Calculated properties

- CaBiSbF8 (space group Cm): PET-MAD-S 1.6+D3(BJ) (machine-learned potential) modulus of rigidity (Hill average) 20.47 GPa, VRH-averaged elastic modulus E 54.57 GPa, ν_H 0.333, longitudinal wave velocity of the polycrystalline aggregate 3.931 km/s, polycrystalline shear wave velocity 1.967 km/s, Θ_D (elastic) 266.9 K
- PtS2 (platinum disulfide) (space group R-3m), -1.2% (0001) biaxial strain: MACE-MPA-0+D3(BJ) (machine-learned potential) atomic volume 18.3 A^3/atom; vs experimental value: unstrained PtS2 (P-3m1): volume 18.26 Å³/atom (diffraction)
- Na2CuAs (space group Cmcm), +1% uniaxial deformation along [001]: TASK computed E_g^dir 1.500 eV
- Mo2PtNi (space group Pmmm): MACE-MPA-0 (machine-learned potential) lowest optical-branch frequency at the BZ center (negative for an imaginary mode) 100.8 cm⁻¹
- ordered ZnCl1.5Br0.5 (space group Pmm2): LDA electron effective mass m* 0.31 m_e
- Ti8FeRuPd2 (space group I4/mmm): MACE-MPA-0 (machine-learned potential) atomic volume 15.5 A^3/atom
- SrAgSCl (space group P4/nmm), +1.2% uniaxial strain along [001]: r²SCAN strain energy E_s 0.421 meV/atom, uniaxial stress (+ tensile, − compressive) 0.491 GPa
- ScZr2Zn (space group I-4m2): PET-OMAD-S (machine-learned potential) formation energy from the elements -0.11 eV/atom
- CdC2N2Se2 (space group C2/c): r²SCAN (remark: without LO-TO splitting) highest-frequency Γ mode without LO–TO splitting 2083 cm⁻¹
- MgZn3O4 (space group R-3m): SCAN computed energy band gap 2.16 eV; vs experimental value: MgZn3O4 (alloy, P63mc): band gap 3.83 eV (film, optical absorption)
- Pb3SnSe2Te2 (space group R3m): LDA (remark: doubtful: it includes the strain energy of another functional's geometry) formation energy from the elements -0.42 eV/atom
- TaAg2Cu3 (space group P4mm): r²SCAN formation energy from the elements 0.16 eV/atom